Calculated properties

- ScCo2RhC (space group P4/mmm, tetragonal): r²SCAN calculated bandgap 0.00 eV
- BaAs2P (space group C2/m, monoclinic): GW (G₀W₀@r2SCAN) calculated bandgap 1.10 eV
- CuAlGe (space group F-43m, cubic): HSE06 calculated bandgap 0.00 eV
- RbLaSe2 (space group R-3m, rhombohedral): GW (G₀W₀@r2SCAN) calculated bandgap 3.62 eV
- MnCoP6 (space group C2/m, monoclinic): HSE06 calculated bandgap 0.00 eV
- PuHSe (space group P-6m2, hexagonal): HSE06 calculated bandgap 1.25 eV
- LiRuCl2F4 (space group P-421m): HSE06 calculated bandgap 2.17 eV
- LaPtAl (space group Pbcm, orthorhombic): r²SCAN calculated bandgap 0.00 eV
- Tl5PSe4Br2 (space group Amm2, orthorhombic): r2SCAN+rVV10 calculated bandgap 1.13 eV
- CuPdBr6 (space group C2/m): HSE06 calculated bandgap 1.38 eV
- Tl3Sm2ErSe6 (space group C2/m, monoclinic): HSE06 (remark: 4f levels left out) calculated bandgap 1.69 eV
- Y5Pd4Cu (space group P4/mmm, tetragonal): r²SCAN calculated bandgap 0.00 eV
- Sr2Pt3O8 (space group C2/m, monoclinic): HSE06 calculated bandgap 2.84 eV
- NbS3 (space group Cmcm, orthorhombic): HSE06 calculated bandgap 0.00 eV [measured: NbS3 (type II, P21/m): band gap 0.38 eV (Peierls gap 2Δ of the charge-density-wave state)]
- HfTa2Ru3 (space group Cmmm, orthorhombic): r²SCAN calculated bandgap 0.00 eV
- Ba2Mn2As2O (space group C2/m, monoclinic): GW (G₀W₀@r2SCAN) calculated bandgap 1.59 eV
- Bi2OS2 (space group Ibam): HSE06 calculated bandgap 1.92 eV [measured: Bi2OS2 (P4/nmm): optical gap 0.99 eV (from a Tauc plot that assumes a direct transition, at an unstated temperature, by diffuse reflectance, on a powder)]
- CaTi2Rh3 (space group P4/mmm, tetragonal): r²SCAN calculated bandgap 0.00 eV
- Y5BiTe4 (space group Immm, orthorhombic): HSE06 calculated bandgap 0.00 eV
- MgNi2Ga2 (space group P4/mbm, tetragonal): r²SCAN calculated bandgap 0.00 eV
- LaMoO4 (space group Cmcm, orthorhombic): HSE06 calculated bandgap 1.90 eV
- Co2(AsO4)Cl (space group P2_1/m, monoclinic): HSE06 calculated bandgap 4.48 eV
- K3Sn(HF2)F6 (space group C2/c, monoclinic): HSE06 calculated bandgap 7.81 eV
- CuC10N2H8I2Cl2 (space group P-1, triclinic): HSE06 calculated bandgap 3.08 eV